Simulation summary

Sc2GeSiO7 in Cm, no. 8 | SevenNet-0 (machine-learned potential) | VRH shear modulus G 57.34 GPa | VRH-averaged elastic modulus E 151.7 GPa | maximum zone-centre vibrational frequency of the computational cell 1040 cm^-1 | ν_VRH 0.323 | polycrystalline P-wave velocity 7.694 km/s | transverse elastic wave velocity in the polycrystal 3.935 km/s
yttrium nickel silicide (YNi2Si2) in I4/mmm, no. 139, (100) slab, 7.9 Å slab | DFT-r2SCAN | γ_surf 1.93 J/m2
zinc-blende GaN in F-43m, (110) surface, 4.9 Å film | WC | calculated direct band gap 1.857 eV; vs measured: bulk GaN (zincblende, F-43m): band gap = 3.27 eV (direct)
intermetallic Al2CoCu in P4/mmm, no. 123 | DFT-PBEsol | density of states within about 0.4 eV of the Fermi energy 0.442 states/eV per atom
TaS2 in R-3m, sheet, 2 layers | optB88-vdW | density of states within about 0.2 eV of the Fermi energy 0.537 states/eV per atom
Ba2LaCu2TaO8 in P4/mmm, no. 123, F_{O} (2-fold site), substitution level 1/16 | WC (remark: doubtful: it includes the strain energy of another functional's geometry) | substitution energy E_sub -0.72 eV
zinc-blende GaAs, Cd_{Ga}, substitution level 1/16 | DFT-PBE | unit cell dimension a 5.788 angstrom | mean dopant–neighbour distance over the 4 closest atoms 2.609 angstrom | change in cell volume per atom 1.067 %
beta-Ge3N4 in P63/m, (0001) surface, 7.7 Å film | DFT-PBE | calculated Eg 0.88 eV
wurtzite ZnTe (10-10), 11.1 Å slab | HSE06@PBE | E_vac − E_VBM 5.61 eV; vs measured: ZnTe (phase not stated): ionisation energy = 5.76 eV (photothreshold)
AlInB4N3P3 in Cm, no. 8 | DFT (LDA) (remark: doubtful: it includes the strain energy of another functional's geometry) | energy of mixing ΔE_mix (reference states: Al2B4N3P3 and In2B4N3P3, both in space group Cm) 58.90 meV per atom
RhGe in Pnma, (100) surface, 8.5 Å film | DFT-PBEsol | γ_surf 2.25 J/m2
magnesium cadmium zinc sulfide (MgCdZnS3) in P3m1, no. 156, neutral Mg_{Zn}, 24-atom host supercell | HSE06@PBE | calculated gap between the highest occupied and lowest unoccupied levels 2.935 eV
scandium aluminum indium nitride (Sc4AlInN6) in Pmmn, no. 59 | DFT-PBE | unit cell dimension a 4.531 angstrom | unit cell dimension b 9.438 angstrom | c lattice constant 6.371 angstrom | calculated density 4.944 g/cm³ | mean nearest-neighbour (NN) spacing 2.178 angstrom | shortest interatomic distance 2.114 angstrom
palladium sulfide (PdS2) in Pbca, no. 61 | DFT (LDA) | mean atomic volume 17.6 Å3/atom; vs measured: volume = 18.99 Å³/atom (diffraction)
Bi2OSe2, atomically thin sheet | DFT-r2SCAN | conduction band minimum below the vacuum level 4.20 eV
Mg3H2Cl4 in I4/mmm, (100) surface, 14.6 Å film | r²SCAN+D4 | E_vac − E_VBM 7.76 eV
hafnium molybdenum tungsten oxide (Hf2MoWO10) in Cm, no. 8, Nb_{Hf} (site 2 of 2), substitution level 1/4 | PW91 | density of states within about 0.4 eV of the Fermi energy 0.056 states/eV per atom
orthorhombic ZnGeN2 (100), 5.5 Å slab | PBE+D3(BJ) | calculated direct band gap 1.555 eV; vs measured: bulk ZnGeN2 (Pna21): band gap = 3.3 eV (approximate value)
Si3Ge2Sn in Imm2, no. 44 | DFT-PBE | transverse elastic wave velocity in the polycrystal 3.393 km/s | Debye characteristic temperature from elastic data 388.2 K
KLiTe in P4/nmm, As substituting for Te, under -1% of biaxial strain in the (001) plane, 1 in 8 | DFT-PBE | net μ_spin per cell 1 μ_B | largest local spin magnetic moment μ_spin 0.220 μ_B
HfGeTiSiO8 in I-4m2, no. 119 | DFT-PBEsol | hole eff. mass (directional harmonic avg.) 5.481 mₑ
gallium fluoride (GaF3) in R-3c, no. 167, neutral Cu_{i}, 32-atom host supercell | DFT-r2SCAN (remark: doubtful) | net μ_spin per cell 0.403 μ_B | largest local spin magnetic moment μ_spin 0.010 μ_B
indium gallium aluminum nitride (In2GaAl2N5) in Cm, no. 8 | PET-OMat-S+D3(BJ) (machine-learned potential) | VRH shear modulus G 88.00 GPa | VRH-averaged elastic modulus E 223.1 GPa | maximum zone-centre vibrational frequency of the computational cell 716.5 cm^-1 | energy of mixing ΔE_mix (reference states: Ga3Al2N5 and In3Al2N5, both in space group Cm) 9.861 meV per atom | ν_VRH 0.268 | theoretical Vickers hardness (Hv, empirical model) 13.29 GPa
aluminum sulfide (Al2S3) in R-3c, no. 167, I_{S}, substitution level 1/18 | DFT-PBE | unit cell dimension a 6.140 angstrom | c lattice constant 16.86 angstrom | mean dopant–neighbour distance over the 4 closest atoms 2.873 angstrom | change in cell volume per atom 4.293 %
cesium cobalt fluoride (Cs3CoF6) in Fm-3m, no. 225 | DFT-HSE06 (remark: not the ground state) | magnetic moment 0.40 μB per atom
Al2PAs in R3m, no. 160, neutral P_{Al} (next to 3 As and 1 P), 28-atom host supercell | DFT-PBEsol | mean outward NN displacement Δr around the defect 0.043 angstrom | largest host-atom relaxation distance 0.099 angstrom
hafnium titanium germanide (HfTiGe2) in Pmma, no. 51 | DFT-PBEsol | unit cell dimension a 7.551 angstrom | unit cell dimension b 3.790 angstrom | c lattice constant 4.726 angstrom
SiO2 in I41/amd, (100) surface, 3.5 Å film | MACE-MPA-0 (machine-learned potential) | γ_surf 0.72 J/m2; vs measured: SiO2 (phase not stated): mean surface energy = 0.287 J/m²
wurtzite AgBr (11-20) in P63mc, no. 186, 4.4 Å slab | PBE0+D3(BJ) | calculated Eg 4.15 eV; vs measured: bulk AgBr (phase not stated): band gap = 2.7 eV (50 K)
hexagonal GeO2 | DFT-PBEsol | unit cell dimension a 4.987 angstrom | c lattice constant 5.691 angstrom; vs measured: a = 4.987, c = 5.652 Å (alpha-quartz type, 300 K, diffraction)
BiSb5Se3Te6 in Cm, sheet, 2 layers | HSE06@PBE | calculated direct band gap 0.783 eV
BAl3P2As2 in P3m1, no. 156, neutral O_{i}, 32-atom host supercell | DFT-r2SCAN | largest host-atom relaxation distance 0.477 angstrom